DFT results

When Co1 Si2 W1 Zr1 (#119) ((110) in-plane biaxial strain of -1.5%) is calculated with DFT-r2SCAN, the cell volume per atom is 14.9 Å³ per atom.

When Cs1 H4 Po4 Rb3 (#44) is calculated with GAM, the cell volume per atom is 38.1 Å³ per atom.

We ran optB86b-vdW on Ga1 In3 S1 Se1 Te2 (#8) (remark: doubtful: it includes the strain energy of another functional's geometry) and found that its E_f is -0.39 eV per atom.

When Mg2 S3 Se1 Zn2 (#6) (-0.8% [010] uniaxial strain) is calculated with DFT-PBEsol, the calculated VBM–CBM gap is 2.18 eV.

When Al4NAs3 (Amm2) (+3% biaxial strain in the (010) plane, other dimensions held) is calculated with DFT-r2SCAN, the strain energy Es is 19.95 meV atom⁻¹ and the average in-plane stress (tensile positive) is 5.226 GPa.

We ran DFT-HSE06 on K1 O2 Rb1 Zn1 (#107) and found that its calculated VBM–CBM gap is 3.33 eV.

We ran DFT-r2SCAN on Al2 Co1 (#189) and found that its DOS within ~0.2 eV of EF is 0.326 states/eV per atom.

We ran DFT-HSE06 on Sc2NiAl (P4/mmm) and found that its E_f is -0.52 eV per atom.

We ran HISS+SOC on Ta3 Ti1 W4 (#65) and found that its DOS within ~0.2 eV of EF is 0.784 states/eV per atom.

We ran DFT-HSE06 on diindium trisulfide (#167) ((11-20)-plane biaxial strain: -3%, cell clamped out of plane) and found that its calculated direct band gap is 2.172 eV, its strain energy Es is 24.80 meV atom⁻¹ and its average in-plane stress (tensile positive) is -6.400 GPa. Measurements on unstrained In2S3 (β, I41/amd) find a smallest direct gap of 2.03 eV (300 K, optical).

When Gd1 N1 Sn1 (#129) (at p = 2 GPa) is calculated with HSEsol, the minimum optical phonon frequency ω_min at the Γ point (imaginary modes negative) is 30.13 cm-1.

When Cs1 H6 Ru1 Y1 (#216) is calculated with DFT-HSE06, the minimum optical phonon frequency ω_min at the Γ point (imaginary modes negative) is -175.2 cm-1.

When Bi1 Y1 Zr1 (#139) is calculated with DFT-HSE06, the minimum optical phonon frequency ω_min at the Γ point (imaginary modes negative) is 67.33 cm-1.

We ran DFT-r2SCAN on Cd1 Hg1 Mg1 Te3 (#115) and found that its hole effective mass (harmonic mean over directions) is 0.239 m_e.

We ran HISS on C2 Nb1 V1 W2 (#6) (in the TaNbW2C2 lattice) and found that its DOS within ~0.2 eV of EF is 0.371 states/eV per atom.

When Cu3Au-type VPt3 (+3% [001] uniaxial strain) is calculated with DFT (LDA) (remark: without LO-TO splitting), the highest-frequency Γ mode without LO–TO splitting is 189 cm-1.

We ran TM on MgHgSe2 (I-42d) (-2% uniaxial strain along [001]) and found that its strain energy Es is 0.687 meV atom⁻¹ and its tension-positive uniaxial stress is -0.380 GPa.

We ran rigid-ion Morse (force field) on Mg5Zn2O7 (I4/mmm) and found that its arithmetic mean of the Voigt and Reuss shear moduli is 103.9 GPa, its Young's modulus (Voigt–Reuss–Hill average) is 259.8 GPa, its elastic stiffness constant C11 is 314.8 GPa, its elastic stiffness constant C12 is 94.92 GPa, its elastic stiffness constant C13 is 110.0 GPa and its elastic stiffness constant C33 is 302.8 GPa.

When Cd1 Pt2 Si2 (#12) is calculated with PET-OMAD-S (machine-learned potential), the bulk modulus is 140 GPa.

We ran MACE-MPA-0 (machine-learned potential) on MgCdZnSe3 (P1) and found that its transverse acoustic velocity vT in polycrystalline form is 1.988 km s⁻¹ and its Debye temperature from elastic constants is 221.6 K.

When Ag1 In1 Se4 Zn2 (#121) ((001) in-plane biaxial strain of -1.5%) is calculated with DFT-HSE06 (remark: without LO-TO splitting), the highest-frequency Γ mode without LO–TO splitting is 224 cm-1.

We ran HSE12 on Ga4 P4 S1 Zn1 (#160) ((11-20) in-plane biaxial strain of +0.5%) and found that its calculated direct band gap is 2.666 eV.

When BN (P-6m2) (-1.5% uniaxial strain along [1-100]) is calculated with r2SCAN+rVV10 (remark: without LO-TO splitting), the highest-frequency Γ mode without LO–TO splitting is 1419 cm-1. Measurements on unstrained BN (hexagonal, AA' stacking, P63/mmc) find a highest zone-centre phonon of 1366 cm⁻¹ (Raman spectroscopy).

We ran PET-OMat-S (machine-learned potential) on Ni2 Si2 Sr1 (#139) (remark: without LO-TO splitting) and found that its highest-frequency Γ mode without LO–TO splitting is 334 cm-1.

We ran DFT-PBEsol on Cd2 Mg2 Se5 Te1 Zn2 (#6) and found that its cell volume per atom is 26.5 Å³ per atom.

We ran DFT (LDA) on Al6 Co1 Pd4 Ru1 (#139) and found that its DOS within ~0.4 eV of EF is 0.323 states/eV per atom.

When Ag1 Rh1 S2 (#166) is calculated with optB88-vdW (remark: without LO-TO splitting), the highest-frequency Γ mode without LO–TO splitting is 392 cm-1.

When Al1 As3 In4 Sb2 (#160) ((0001)-plane biaxial strain: +1.5%, cell clamped out of plane) is calculated with TM, the DOS within ~0.2 eV of EF is 0.039 states/eV per atom.

We ran PET-OMAD-S (machine-learned potential) on In3 La3 Rh2 (#189) and found that its elastic stiffness constant C44 is 28.50 GPa, its Poisson's ratio from the Hill-averaged bulk and shear moduli is 0.378, its polycrystalline P-wave velocity is 3.362 km s⁻¹, its transverse acoustic velocity vT in polycrystalline form is 1.490 km s⁻¹ and its Debye temperature from elastic constants is 172.3 K.

When Nb1 W1 (#221) is calculated with DFT-r2SCAN, the electron-phonon coupling strength λ is 0.276 and the electronic mean free path at room temperature is 15.71 nm.

We ran DFT-HSE06 on Ag4InBi3Sb4 (Pm) (on the lattice of Ag4InSn3Sb4) and found that its DOS within ~0.4 eV of EF is 0.359 states/eV per atom.

When LiNbO3-type magnesium titanium trioxide is calculated with DFT-r2SCAN, the hole effective mass (harmonic mean over directions) is 1.980 m_e.